When In3AlAs2Sb2 (P-4m2) is calculated with GW (G₀W₀@r2SCAN), the theoretical bandgap is 0.6 eV.

When PtNi4Al5 (P4/m) (biaxially strained by -2% in the (001) plane) is calculated with DFT-PBEsol, the theoretical bandgap is 0.0 eV.

We ran DFT (LDA) on CrOsCo4Al2 (R-3m) and found that its theoretical bandgap is 0.0 eV.

We ran DFT (LDA) on TiMnO3-II (biaxially strained by -2.4% in the (0001) plane) and found that its theoretical bandgap is 0.9 eV.

We ran DFT-HSE06 on NiAg2Cu2Ir2 (P1) (ordered Cm structure with 82% unlike-atom pairs) and found that its theoretical bandgap is 0.0 eV.

We ran optB88-vdW on A15 Cr3Ir and found that its theoretical bandgap is 0.0 eV. In the lab, it shows a band gap of 0 eV (a metal, no gap).

When ScAg2InS4 (P2/m) is calculated with DFT-HSE06, the theoretical bandgap is 2.0 eV.

When C2I4O2Pt2 (C2/c) (biaxially strained by -2.25% in the (001) plane) is calculated with DFT-r2SCAN, the theoretical bandgap is 1.8 eV.

When copper selenophosphate (Pmn21) is calculated with DFT-r2SCAN, the theoretical bandgap is 0.4 eV. When it is measured, the optical gap is 1.4 eV (at room temperature, by diffuse reflectance, on a powder).

When LaBi3Mo4N12 (C2) is calculated with DFT-r2SCAN, the theoretical bandgap is 1.3 eV.

When Ag6Ge2O7 (P21) (uniaxially strained by -2% along [001]) is calculated with DFT-r2SCAN, the theoretical bandgap is 0.3 eV.

When WSBr4 (P-1) (at 0.5 GPa) is calculated with DD-r2SCANH, the theoretical bandgap is 2.7 eV.